Simulation summary

Crystal & Symmetry & Case & Method & Remark & Result & experimental value \\
\hline
wurtzite HgS & #186 & - & CHGNet 0.3.0 (machine-learned potential) & - & volume 27.0 Å³ per atom & HgS (F-43m): volume 25.05 Å³/atom (diffraction) \\
Al1 Bi2 O6 Sc1 & #146 & 2/2 SL & RPBE & doubtful: it includes the strain energy of another functional's geometry & formation energy -1.99 eV per atom & - \\
C4 Hf1 Si2 Ti1 & #156 & 1/1 SL & MACE-MPA-0+D3(BJ) (machine-learned potential) & - & formation energy 0.01 eV per atom & - \\
Ga1 Li1 S1 Se1 & #13 & 2/2 SL & PET-OMAD-S+D3(BJ) (machine-learned potential) & - & volume 16.7 Å³ per atom & - \\
Ge1 Hf1 O8 Zr2 & #1 & 1/1 SL & DFT (PBE) & doubtful & hole mass (harmonic mean over directions) 1.826 m_e & - \\
Ca4AsPO & I4mm & 3 + 3 superlattice & MACE-MPA-0 (machine-learned potential) & - & volume 22.8 Å³ per atom & - \\
hcp Ir & #194 & - & DFT (PBE) & - & density of states within about 0.4 eV of the Fermi level 1.226 states/eV per atom & - \\
Al4 As1 P2 Sb1 & #8 & - & GFN1-xTB (tight binding) & - & volume 22.2 Å³ per atom & - \\
HgZnSeS & R3m & 1 + 1 superlattice & PBE0 & - & calculated band gap 1.10 eV & - \\
S2 Zr1 & - & two-dimensional (2D) nanosheet & rSCAN & - & ionization energy 6.77 eV & - \\
Mo1 Ta1 Zr1 & #67 & 2/2 SL & DFT (PBE) & - & density of states within about 0.4 eV of the Fermi level 1.121 states/eV per atom & - \\
Mo1 S2 Se2 W1 & #156 & 2/2 SL & PBE+D3(BJ) & - & density 7.489 g/cm³; mean distance to the nearest neighbour 2.448 Å; lattice constant a 3.214 Å; lattice constant c 12.44 Å; mean distance from Se to its 3 nearest neighbours 2.527 Å; mean distance from S to its 3 nearest neighbours 2.409 Å & - \\